{"compound": "Mo6PtAl", "space_group": "Pm-3, No. 200", "method": "EAM (force field)", "lowest optical phonon at the zone centre (negative if imaginary) [cm⁻¹]": 106.1}
{"compound": "Au3In3N2Sb2", "space_group": "P4mm", "system": "at 2 GPa", "method": "MACE-MPA-0 (machine-learned potential)", "volume [Å³/atom]": 20}
{"compound": "EuCoPdAl9", "space_group": "P-6m2, No. 187", "method": "SevenNet-l3i5 (machine-learned potential)", "remark": "without LO-TO splitting", "highest zone-center phonon [cm-1]": 449}
{"compound": "SnPbS2", "space_group": "P4/mmm, No. 123", "method": "PBE", "volume [Å³/atom]": 27}
{"compound": "wurtzite AlAs", "space_group": "P63mc", "method": "LDA", "volume [Å³/atom]": 22, "experiment": "AlAs (F-43m): volume 22.67 Å³/atom (diffraction)"}
{"compound": "ellisite (Tl3AsS3)", "system": "at 6 GPa", "method": "r2SCAN", "theoretical smallest direct gap [eV]": 0.630}
{"compound": "YSc3GaN5", "space_group": "R3m, No. 160", "method": "HSEsol", "theoretical smallest direct gap [eV]": 2.272}
{"compound": "ordered Ba0.5Ca0.5Hf0.5Zr0.5O3", "space_group": "I-4, No. 82", "system": "-0.5% biaxial strain in the (100) plane", "method": "PBE0@PBE", "theoretical smallest direct gap [eV]": 6.418}